First-principles data

Calculations on GeSi₃C₃Sn in P3m1, trigonal with GFN1-xTB (tight binding) yield an elastic tensor component C33 of 308.7 GPa and an elastic tensor component C44 of 51.69 GPa.

With r²SCAN, we obtain for vacancy-ordered double perovskite SnK₂Br₆ in Fm3̄m, cubic (+1.6% biaxial strain in the (001) plane) a mean atomic volume of 33.9 A^3/atom.

Calculations on Mg2ZrSnO6 in Fm-3m with GGA-PBEsol (remark: without LO-TO splitting) yield a highest-frequency Γ mode without LO–TO splitting of 902 1/cm.

With PBE+U, we obtain for CoZnCrO4 in Imma a formation energy per atom of -1.88 eV per atom.

With GGA-PBEsol, we obtain for Al₄GaN₅ in Imm2, orthorhombic a mean atomic volume of 10.7 A^3/atom.

Calculations on CsCl-type AuLi in Pm3̄m, cubic with GGA-PBEsol (remark: without LO-TO splitting) yield a highest-frequency Γ mode without LO–TO splitting of 354 1/cm.

Calculations on Co₂CrZr in P6₃mc, hexagonal with GGA-PBE yield a largest local spin magnetic moment μ_spin of 1.530 μB.

Calculations on Al₄HfBa in F4̄3m, cubic (+1% biaxial strain in the (111) plane) with MACE-MPA-0 (machine-learned potential) yield an energy relative to the unstrained structure of 1.721 meV per atom and an average in-plane stress (tensile positive) of 1.308 GPa.

With revTPSS, we obtain for rutile VO₂ (+1.2% biaxial strain in the (001) plane) a near-Fermi-level density of states (DOS, window half-width ≈ 0.2 eV) of 0.491 states/eV per atom, a spin polarization P close to the Fermi level of 99.57 % and a largest local spin magnetic moment μ_spin of 1.071 μB.

Calculations on Nb₂C in P3̄m1, trigonal (-0.5% biaxial strain in the (0001) plane) with GGA-PBEsol yield a min. optical phonon freq. at Γ (imag. as negative) of 156.7 1/cm.

Calculations on fcc Pt with GGA-PBE yield a near-Fermi-level density of states (DOS, window half-width ≈ 0.2 eV) of 1.893 states/eV per atom, a mean magnitude of the group velocity on the Fermi surface of 4.097 10⁵ m/s, an isotropic shear modulus μ (Hill approximation) of 54.65 GPa, an E_Hill of 152.8 GPa, an elastic tensor component C11 of 308.0 GPa and an elastic tensor component C12 of 220.9 GPa. In the lab, it shows a shear modulus of 63.7 GPa (fcc), a Young's modulus of 168 GPa (fcc), a C11 of 346.7 GPa (cubic, single crystal) and a C12 of 250.7 GPa (fcc, 298 K).

Calculations on orthorhombic BaI₂ in Pnma, orthorhombic with r²SCAN+D3(BJ) yield a computed lowest direct band-gap energy E_dir of 3.747 eV.

Calculations on an ultrathin sheet of NiCdCl₄ with PBE+U yield an electron affinity of 4.86 eV.

Calculations on PtZrSi₂ in Pmn2₁, orthorhombic with GGA-PBEsol yield a near-Fermi-level density of states (DOS, window half-width ≈ 0.2 eV) of 0.266 states/eV per atom.

Calculations on MoTaS₄ in P6̄m2, hexagonal with GGA-PBE (remark: doubtful: it includes the strain energy of another functional's geometry) yield a formation energy per atom of -0.94 eV per atom.

Calculations on rock-salt MgO (+1.5% biaxial strain in the (111) plane) with CHGNet 0.3.0 (machine-learned potential) yield a mean atomic volume of 9.8 A^3/atom. Experimentally, unstrained MgO (Fm-3m) has a volume of 9.34 Å³/atom (diffraction).

Calculations on NiAg in R-3m with GGA-PBE yield a mean atomic volume of 14.4 A^3/atom.

With GGA-PBEsol, we obtain for 8H-ZnS (+2.4% biaxial strain in the (0001) plane, other dimensions held) a computed energy band gap of 1.84 eV. In experiments on unstrained ZnS (8H, P63mc), the band gap is 3.83 eV.

Calculations on HfTi2V3N6 in C2/m (+2% uniaxial strain along [001]) with GGA-PBEsol yield a mean atomic volume of 9.4 A^3/atom.

With GGA-PBEsol, we obtain for NiHfSi in F4̄3m, cubic (at 16 GPa) a computed energy band gap of 0.81 eV.

With GW (G0W0 from PBE), we obtain for ScLaO₃ in P3m1, trigonal a computed lowest direct band-gap energy E_dir of 5.594 eV. In the lab, ScLaO3 (Pnma) shows a band gap of 6.0 eV (onset of optical conductivity).

With GGA-PBEsol, we obtain for NbLuO₄ in P4̄m2, tetragonal an a of 3.526 Å, a mass density of 8.468 g/cc, a mean nearest-neighbour (NN) spacing of 2.058 Å, a minimum first-shell distance around Nb of 2.001 Å and a maximum distance from Nb to its first-shell neighbors of 2.001 Å.

Calculations on TaSiC₂ in Pmm2, orthorhombic with rev-vdW-DF2 yield a near-Fermi-level density of states (DOS, window half-width ≈ 0.2 eV) of 0.361 states/eV per atom.

With PET-OMat-S+D3(BJ) (machine-learned potential), we obtain for MoSeTe in R3m (+4.5% shear strain between [1-100] and [11-20]) (remark: without LO-TO splitting) a highest-frequency Γ mode without LO–TO splitting of 320 1/cm.

Calculations on Co₄TiSc in F4̄3m, cubic (on the lattice of ScZrCo4) with r²SCAN (remark: doubtful) yield a near-Fermi-level density of states (DOS, window half-width ≈ 0.2 eV) of 0.818 states/eV per atom, a spin polarization P close to the Fermi level of -25.61 % and a largest local spin magnetic moment μ_spin of 1.431 μB.

Calculations on HfLi₈O₆ in R3̄, rhombohedral (+0.8% biaxial strain in the (0001) plane) with AM05 (remark: doubtful: it includes the strain energy of another functional's geometry) yield an energy relative to the unstrained structure of 0.067 meV per atom.

Calculations on CuNi in P6̄m2, hexagonal (-3% biaxial strain in the (0001) plane, other dimensions held) with GGA-PBEsol (remark: doubtful) yield a near-Fermi-level density of states (DOS, window half-width ≈ 0.2 eV) of 1.155 states/eV per atom, an energy relative to the unstrained structure of 33.78 meV per atom and an average in-plane stress (tensile positive) of -17.59 GPa.

With GGA-PBEsol, we obtain for Zn₃Cd₃C₂Te₂ in Cmm2, orthorhombic (remark: doubtful: it includes the strain energy of another functional's geometry) a formation energy per atom of 0.49 eV per atom.

Calculations on an ultrathin sheet of GeBiSbTe₄ with GGA-PBE (remark: doubtful) yield an ionization energy of 4.67 eV.

Calculations on wurtzite AlN in P6₃mc, hexagonal with PET-OMat-S (machine-learned potential) yield a mean atomic volume of 10.6 A^3/atom. In experiments on AlN (P63mc), the volume is 10.43 Å³/atom (diffraction).

With EDIP (force field), we obtain for 14H-SiC in P3m1 (-1.6% uniaxial strain along [1-100]) an energy relative to the unstrained structure of 3.240 meV per atom and a stress along the uniaxial loading direction (positive for tension) of -6.267 GPa.

With GGA-PBE, we obtain for CuAg₂Co in R3m, rhombohedral a near-Fermi-level density of states (DOS, window half-width ≈ 0.2 eV) of 0.715 states/eV per atom, a mean magnitude of the group velocity on the Fermi surface of 4.170 10⁵ m/s, a spin polarization P close to the Fermi level of -58.35 % and a largest local spin magnetic moment μ_spin of 1.762 μB.